First-principles data

- LiYF4 in I41/a: revPBE highest Γ phonon frequency (with NAC) 528 cm⁻¹
- L12 Zr3Al: B3LYP Zr spin magnetic moment ms 0.00 Bohr magnetons
- B1 potassium iodide: revPBE rigidity modulus μ of the isotropic aggregate 4.81 GPa, aggregate Young's modulus 12.1 GPa, ν_iso 0.255, elastic modulus C11 17.2 GPa, elastic modulus C12 3.7 GPa, elastic modulus C13 3.7 GPa; vs observed: shear modulus = 6.01 GPa (rock salt, single crystal, 298 K, Hill average of single-crystal constants, ultrasonic pulse), Young's modulus = 14 GPa, Poisson's ratio = 0.29 (NaCl structure, polycrystal, 298 K, Voigt-Reuss-Hill average of single-crystal constants, from single-crystal elastic constants), C11 = 27.6 GPa (NaCl structure, single crystal, 298 K, adiabatic, ultrasonic), C12 = 4.5 GPa (cubic, single crystal, 300 K)
- orthorhombic perovskite sodium manganese trifluoride: optB88-vdW elastic modulus C33 91.4 GPa, elastic modulus C44 20.7 GPa, elastic modulus C66 26.4 GPa
- Rb2CO3 in P21/c: r2SCANh theoretical bandgap 5.03 eV
- ScNi in Pm-3m, No. 221: AM05 volume 15.2 Å³ per atom; vs observed: volume = 15.94 Å³/atom (diffraction)
- Mn4Nb2O9 in P-3c1, No. 165: DFT-PBEsol volume 11.2 Å³ per atom; vs observed: volume = 10.96 Å³/atom (diffraction)
- thio-LISICON Li4GeS4: MS2 ΔHf -1.18 eV atom⁻¹
- iseite (Mn2Mo3O8): DFT-r2SCAN ΔHf -2.12 eV atom⁻¹
- chromium germanium carbide MAX phase: RPBE elastic modulus C33 301 GPa, elastic modulus C44 91.1 GPa, elastic modulus C66 73.2 GPa
- BaLa2In2S7 in Pbam, No. 55: r2SCANh unit-cell edge length a 11.671 Å, b lattice parameter 12.496 Å, lattice parameter c 4.083 Å
- LaNiO2 in P4/mmm: LAK rigidity modulus μ of the isotropic aggregate 70.2 GPa, aggregate Young's modulus 182 GPa, ν_iso 0.295, elastic modulus C11 298 GPa, elastic modulus C12 138 GPa, elastic modulus C13 62.5 GPa
- Mn2Al3Si3O11(OH)3 in P2_1/m, No. 11: r2SCAN0 rigidity modulus μ of the isotropic aggregate 89.1 GPa, aggregate Young's modulus 223 GPa, ν_iso 0.254, elastic modulus C11 243 GPa, elastic modulus C12 97.9 GPa, elastic modulus C13 89.8 GPa
- spinel cadmium chromium selenide: PBE0 high-frequency relative permittivity 8.53; vs observed: electronic permittivity = 11.3 (spinel, 80 K)
- PtTe in R-3m, No. 166: vdW-DF2 volume 27.0 Å³ per atom; vs observed: volume = 22.65 Å³/atom (diffraction)
- cubic potassium cobalt fluoride: PBEsol+U (remark: on the crystal relaxed again in that) high-frequency relative permittivity 2.54; vs observed: electronic permittivity = 2.18 (infrared reflectivity fit)
- beta-lead dioxide in P4_2/mnm, No. 136: revTPSS ΔHf -0.82 eV atom⁻¹; vs observed: formation enthalpy = -277 kJ/mol (rutile, 298 K)
- Ba2CuTeO6 in C2/m: DFT-HSE06 (remark: the highest of several in any direction) long-wavelength LO phonon frequency ωLO 747 cm⁻¹
- pyrite-type MnSe2 in Pa-3: vdW-DF2 (remark: in its own antiferromagnetic order) total magnetic moment per atom 0.00 μB per atom; vs observed: MnSe2 (P-3m1): saturation moment per atom = 1.3 μB (monolayer, film, approximate, MBE-grown on GaSe-seeded GaAs)
- hexagonal lanthanum oxysulfide: r2SCAN0 theoretical smallest valence-to-conduction band separation at the same k-point 5.32 eV
- Pd2HfIn in Fm-3m: revPBE volume 18.3 Å³ per atom
- kesterite-type CZTS: r2SCAN, corrected for spin-orbit coupling ΔHf -0.57 eV atom⁻¹; vs observed: formation enthalpy = -468 kJ/mol, or -0.606 eV per atom (at 298 K, by reaction calorimetry from simple sulphides)
- cubic lanthanum dihydride: rVV10 volume 15.3 Å³ per atom; vs observed: volume = 15.17 Å³/atom (diffraction)
- Th3P4-type La3S4: DFT-r2SCAN elastic modulus C66 28.3 GPa